Simulation summary

* γ′-Co3Ti, +1.2% equibiaxial strain in (110): PET-OMat-S (machine-learned potential) average volume per atom 11.6 Å³/atom; vs experimental value: unstrained Co3Ti (Pm-3m): volume 11.38 Å³/atom (diffraction)
* Ir2CaSiGe (I4mm): vdW-DF-cx average volume per atom 17.2 Å³/atom
* SC16 gallium(III) arsenide: GAM average volume per atom 23.3 Å³/atom; vs experimental value: GaAs (F-43m): volume 22.59 Å³/atom (diffraction)
* AgCu3Mg2Ca6 (I4mm): r2SCAN meta-GGA average volume per atom 25.6 Å³/atom
* SiGe2 (Cm): GGA-PBEsol average volume per atom 21.8 Å³/atom
* BiInScO2 (I4mm): SevenNet-0 (machine-learned potential) average volume per atom 19.4 Å³/atom
* In2LaNaCl6 (R3): r2SCAN meta-GGA average volume per atom 31.8 Å³/atom
* Al3Co5 (Im-3m): HSE06 hybrid DFT average volume per atom 11.9 Å³/atom